Computed values

1. TaNbN₂ (Cm, no. 8): DFT (PBE) a 7.723 Å, b 2.956 Å, c-axis length 7.724 Å, theoretical density 11.46 g/cm^3, avg. NN distance r_NN 2.228 Å, cell angle beta (conventional cell) 96.96 °
2. SiSn (C2/c): DFT (PBE) a 8.580 Å, b 8.576 Å, c-axis length 7.290 Å, theoretical density 4.444 g/cm^3, avg. NN distance r_NN 2.506 Å, cell angle beta (conventional cell) 125.1 °
3. Ga₂NP (P3m1, no. 156), -1% biaxial strain in the (0001) plane: DFT (PBE) a 3.519 Å, c-axis length 5.926 Å, theoretical density 4.818 g/cm^3, avg. NN distance r_NN 2.082 Å, shortest N–X distance (X in the first shell) 1.977 Å, longest N bond length in the first coordination shell 2.108 Å
4. Ru2PtNiGe4 (Pm), -1% uniaxial strain along [100]: DFT (PBEsol) a 5.675 Å, b 3.224 Å, c-axis length 12.78 Å, theoretical density 10.60 g/cm^3, avg. NN distance r_NN 2.427 Å, shortest Pt–X distance (X in the first shell) 2.463 Å
5. NiPS3 (C2/m): rVV10 a 5.873 Å, b 10.17 Å, c-axis length 6.622 Å, theoretical density 3.264 g/cm^3, avg. NN distance r_NN 2.144 Å, cell angle beta (conventional cell) 107.1 °; vs experiment: a = 5.81 Å (on the paper's own axes)
6. HgCdSTe (P3m1), +1.5% uniaxial strain along [11-20]: DFT (PBEsol) a 4.356 Å, c-axis length 7.149 Å, theoretical density 6.607 g/cm^3, avg. NN distance r_NN 2.616 Å, shortest S–X distance (X in the first shell) 2.547 Å, longest S bond length in the first coordination shell 2.616 Å
7. Na5Mn4FeO10 (R-3m): PBE+U a 3.097 Å, c-axis length 80.99 Å
8. Ta₃TiC₄ (Pmmm, no. 47): DFT (PBE) a 3.143 Å, b 4.452 Å, c-axis length 6.284 Å, theoretical density 12.06 g/cm^3, avg. NN distance r_NN 2.211 Å, shortest C–X distance (X in the first shell) 2.204 Å
9. Si₂GeC (P-4m2, no. 115), -1.6% uniaxial strain along [110]: DFT (PBEsol) a 3.404 Å, c-axis length 5.145 Å, theoretical density 3.922 g/cm^3, avg. NN distance r_NN 2.058 Å, shortest Ge–X distance (X in the first shell) 2.325 Å, longest Ge bond length in the first coordination shell 2.325 Å
10. GaIn₂BN₄ (Pm, no. 6): DFT (PBE) a 5.348 Å, b 3.317 Å, c-axis length 5.575 Å, theoretical density 6.150 g/cm^3, avg. NN distance r_NN 1.815 Å, cell angle beta (conventional cell) 91.28 °
11. cesium silver antimony chloride (Cs₂AgSbCl₆) (P4/mmm, no. 123): DFT (PBEsol) a 5.263 Å, c-axis length 10.88 Å, theoretical density 3.901 g/cm^3, avg. NN distance r_NN 2.790 Å
12. Sc₃V₃Tl₂C₂ (P-4m2, no. 115): DFT (PBE) a 4.345 Å, c-axis length 8.572 Å, theoretical density 7.393 g/cm^3, avg. NN distance r_NN 2.308 Å, shortest Sc–X distance (X in the first shell) 2.172 Å, longest Sc bond length in the first coordination shell 2.250 Å
13. TaNb₃W₄Mo₄ (Cm, no. 8), -3% uniaxial strain along [100]: DFT (PBE) a 8.839 Å, b 6.469 Å, c-axis length 7.239 Å, theoretical density 13.30 g/cm^3, avg. NN distance r_NN 2.736 Å, shortest Ta–X distance (X in the first shell) 2.738 Å
14. PdBi₂MnO₆ (C2/c, no. 15): PBE+U a 9.825 Å, b 5.706 Å, c-axis length 10.10 Å, cell angle beta (conventional cell) 109.5 °
15. CdI2-type cobalt bromide: rev-vdW-DF2 a 3.681 Å, c-axis length 6.066 Å, theoretical density 5.103 g/cm^3, avg. NN distance r_NN 2.565 Å; vs experiment: a = 3.728 Å (CdI2 type), density 4.909 g/cm³ (hexagonal, 298 K)
16. CoCu (P-6m2, no. 187): DFT (PBE) a 2.495 Å, c-axis length 4.251 Å, theoretical density 8.872 g/cm^3, avg. NN distance r_NN 2.495 Å
17. Ta2O5 (I4/mmm): r2SCAN meta-GGA a 5.247 Å, c-axis length 9.554 Å, theoretical density 5.580 g/cm^3, avg. NN distance r_NN 1.906 Å; vs experiment: Ta2O5 (phase not stated): density 8.311 g/cm³
18. ScPb₂SbO₆ (P4/mmm, no. 123), -1% uniaxial strain along [110]: DFT (PBEsol) a 5.699 Å, c-axis length 4.079 Å, theoretical density 8.490 g/cm^3, avg. NN distance r_NN 2.155 Å, shortest Sc–X distance (X in the first shell) 2.039 Å, longest Sc bond length in the first coordination shell 2.098 Å
19. Hg₂SeTe (P-4m2, no. 115): DFT (PBE) a 4.581 Å, c-axis length 6.443 Å, theoretical density 7.463 g/cm^3, avg. NN distance r_NN 2.774 Å, shortest Te–X distance (X in the first shell) 2.855 Å, longest Te bond length in the first coordination shell 2.855 Å
20. HfSnO₄ (Cmmm, no. 65), +1% uniaxial strain along [010]: DFT (PBEsol) a 6.780 Å, b 6.893 Å, c-axis length 3.185 Å, theoretical density 8.059 g/cm^3, avg. NN distance r_NN 2.074 Å, shortest O–X distance (X in the first shell) 2.065 Å
21. WNiAl₃ (I4mm, no. 107), at 2.5 GPa: DFT (PBE) a 3.117 Å, c-axis length 14.39 Å, theoretical density 7.682 g/cm^3, avg. NN distance r_NN 2.587 Å, shortest Ni–X distance (X in the first shell) 2.515 Å, longest Ni bond length in the first coordination shell 3.117 Å
22. Pb₂SnTiO₆ (P4/mmm, no. 123), at 2 GPa: DFT (PBEsol) a 3.995 Å, c-axis length 7.939 Å, theoretical density 8.872 g/cm^3, avg. NN distance r_NN 2.124 Å, shortest O–X distance (X in the first shell) 1.911 Å, longest O bond length in the first coordination shell 2.059 Å
23. AgIn (P4/mmm), +2% biaxial strain in the (110) plane: r2SCAN meta-GGA a 3.083 Å, c-axis length 4.380 Å, theoretical density 8.890 g/cm^3, avg. NN distance r_NN 3.057 Å, shortest In–X distance (X in the first shell) 3.057 Å, longest In bond length in the first coordination shell 3.122 Å
24. PrCuAl₃ (I4mm, no. 107): DFT (PBEsol) a 4.223 Å, c-axis length 10.41 Å, theoretical density 5.106 g/cm^3, avg. NN distance r_NN 2.537 Å, shortest Pr–X distance (X in the first shell) 3.131 Å, longest Pr bond length in the first coordination shell 3.354 Å